{"formula": "Al3As5In2", "sg": "Imm2, No. 44", "xc": "PBEsol", "ΔEf [eV atom⁻¹]": -0.3}
{"formula": "B4CoFe3", "sg": "Pm, No. 6", "xc": "PW91", "remark": "doubtful: it includes the strain energy of another functional's geometry", "ΔEf [eV atom⁻¹]": -0.3}
{"formula": "Ti4C3N", "sg": "R-3m", "xc": "MACE-MPA-0 (machine-learned potential)", "ΔEf [eV atom⁻¹]": -1.1}
{"formula": "normal spinel Al2MgO4", "xc": "LDA", "ΔEf [eV atom⁻¹]": -3.4, "experiment": "formation enthalpy -549.5 kcal/mol (spinel, 298.15 K, activity-corrected Al-Mg melt equilibrium)"}
{"formula": "HgMg5SSe4Te", "sg": "Cm, No. 8", "xc": "PBE", "remark": "doubtful: it includes the strain energy of another functional's geometry", "ΔEf [eV atom⁻¹]": -1.0}
{"formula": "Pt2Si", "sg": "P-62m, No. 189", "xc": "LAK", "remark": "doubtful: it includes the strain energy of another functional's geometry", "ΔEf [eV atom⁻¹]": -0.6, "experiment": "Pt2Si (I4/mmm): formation enthalpy -0.64 eV/atom (298.15 K, calorimetry)"}
{"formula": "HfPtSi", "sg": "Pnma, No. 62", "xc": "MACE-MPA-0 (machine-learned potential)", "ΔEf [eV atom⁻¹]": -1.1}
{"formula": "AlBIn2N4", "sg": "I-4, No. 82", "xc": "PBEsol", "ΔEf [eV atom⁻¹]": -0.5}
{"formula": "C3NTi2Zr2", "sg": "R3m, No. 160", "xc": "PBEsol", "ΔEf [eV atom⁻¹]": -1.1}
{"formula": "Y4PS3", "sg": "Pm-3m", "xc": "SevenNet-0 (machine-learned potential)", "ΔEf [eV atom⁻¹]": -2.0}
{"formula": "O14S2Si4SnZr3", "sg": "Pm, No. 6", "xc": "PBE", "ΔEf [eV atom⁻¹]": -2.5}
{"formula": "AuCuSb", "sg": "Pmm2", "xc": "WC", "remark": "doubtful: it includes the strain energy of another functional's geometry", "ΔEf [eV atom⁻¹]": 0.1}
{"formula": "Hg2K3O4Rb", "sg": "Amm2, No. 38", "xc": "PBE", "remark": "doubtful: it includes the strain energy of another functional's geometry", "ΔEf [eV atom⁻¹]": -1.0}
{"formula": "NbO4Y", "sg": "P21, No. 4", "xc": "r2SCAN", "ΔEf [eV atom⁻¹]": -3.4}
{"formula": "ScBiO3", "sg": "R3c", "xc": "PBEsol", "remark": "doubtful: it includes the strain energy of another functional's geometry", "ΔEf [eV atom⁻¹]": -2.4}
{"formula": "Al3NbTi2", "sg": "P-3m1, No. 164", "xc": "PBEsol", "ΔEf [eV atom⁻¹]": -0.3}
{"formula": "Hf2N3Nb", "sg": "Immm, No. 71", "xc": "PBEsol", "ΔEf [eV atom⁻¹]": -1.7}
{"formula": "SiSn", "sg": "Pmm2, No. 25", "xc": "PBEsol", "ΔEf [eV atom⁻¹]": 0.1}
{"formula": "TaTi2Ge2Si4", "sg": "P2", "xc": "SevenNet-l3i5 (machine-learned potential)", "ΔEf [eV atom⁻¹]": -0.5}
{"formula": "AgCuInSn", "sg": "Pmn21, No. 31", "xc": "r2SCAN+rVV10", "remark": "doubtful: it includes the strain energy of another functional's geometry", "ΔEf [eV atom⁻¹]": 0.1}
{"formula": "FeMnO8Ti4", "sg": "F-43m, No. 216", "xc": "PBE", "remark": "doubtful: it includes the strain energy of another functional's geometry", "ΔEf [eV atom⁻¹]": -2.6}
{"formula": "Cd4SeTe3", "sg": "P63mc, No. 186", "xc": "PBEsol", "ΔEf [eV atom⁻¹]": -0.4}
{"formula": "GeNiPd", "sg": "P4/nmm, No. 129", "xc": "r2SCAN", "remark": "doubtful: it includes the strain energy of another functional's geometry", "ΔEf [eV atom⁻¹]": -0.4}
{"formula": "AlGa4O12Sc3", "sg": "R3, No. 146", "xc": "SevenNet-l3i5 (machine-learned potential)", "ΔEf [eV atom⁻¹]": -2.6}